First-principles data

formula, symmetry, theory, result, measured
ErPdSn, "P6̄2m, #189", HSE06 hybrid DFT, net spin moment 1.03 μ_B/atom, -
Ga2S3, Imm2, GGA-PBEsol, cell volume per atom 21.2 Å3/atom, "Ga2S3 (Cc): volume 21.34 Å³/atom (294 K, diffraction)"